Q: What does r²SCAN give for Mn4GaAl [Cmmm] (-2.4% biaxial strain in the (001) plane)?
A: The a-axis length is 3.834 Å, the b lattice parameter is 8.601 Å, the cell length c is 3.989 Å, the density is 7.990 g/cm^3, the average nearest-neighbour interatomic distance is 2.344 Å and the minimum first-shell coordination distance d_min of Ga is 2.447 Å.

Experiment gives ErPdBi (F-43m) a = 6.595 Å (300 K, powder X-ray diffraction).
Q: What does PBEsol give for half-Heusler ErPdBi?
A: The a-axis length is 6.643 Å, the density is 10.93 g/cm^3, the average nearest-neighbour interatomic distance is 2.877 Å and the average distance from Bi to its 4 nearest neighbors is 2.877 Å.